Computed values

Crystal	Space group	Functional	Mean atomic volume [Å3/atom]	measured
Co2Fe2NiRu	I4mm, no. 107	PET-OMat-S (machine-learned potential)	11.6	-
Nb4P4S3Se	C2, no. 5	GGA-PBEsol	16.1	-
BaCd2SbBi	P3m1	GGA-PBE	34.6	-
γ-InSe	R3m	PBE+D3(BJ)	29.3	-
BaBiClSr	P4/mmm, no. 123	r²SCAN	38.4	-
Li2La2Si2Ge	Cmc21	LAK	21.8	-
CdZn4S4Te	R3m	GGA-PBE	23.1	-
BaO6SrTi2	I4mm, no. 107	GGA-PBEsol	12.3	-
Nb6PbSi	Pm-3, no. 200	GGA-PBE	18.1	-
antifluorite Br6K2Pt	-	PET-OMat-S (machine-learned potential)	32.7	volume 30.80 Å³/atom (diffraction)
HfO3Pb	P4mm, no. 99	PET-OMat-S (machine-learned potential)	14.5	HfO3Pb (Pbam): volume 13.97 Å³/atom (diffraction)
AlGaNP	P3m1, no. 156	GGA-PBEsol	15.0	-
Cd4Se5Zn	Cm, no. 8	Stillinger-Weber (force field)	26.6	-
CoNiPd	P3m1, no. 156	EAM (force field)	12.6	-
monoclinic BLiO2	-	GGA-PBEsol	9.3	volume 9.26 Å³/atom (diffraction)
KSbSe2	P2/c, no. 13	GGA-PBE	34.6	KSbSe2 (P-1): volume 30.48 Å³/atom (diffraction)
Al2InN6ScY2	C2/m, no. 12	PET-OMat-S (machine-learned potential)	12.0	-
F6K2NaSc	P4/mmm, no. 123	GGA-PBE	16.1	F6K2NaSc (Fm-3m): volume 15.20 Å³/atom (diffraction)
BiCoTi	F-43m, no. 216	GGA-PBEsol	17.5	-
AgAs4Co	R-3m, no. 166	GGA-PBE	18.6	-
CN3Ta2W2	P3m1, no. 156	MACE-MPA-0 (machine-learned potential)	10.5	-
CeSi	Pnma	GGA-PBE	23.3	volume 24.42 Å³/atom (diffraction)
Ge2C3Si3	P3m1	GGA-PBE	14.1	-
NbO4Sc	Cmc2_1, no. 36	GGA-PBE	13.1	-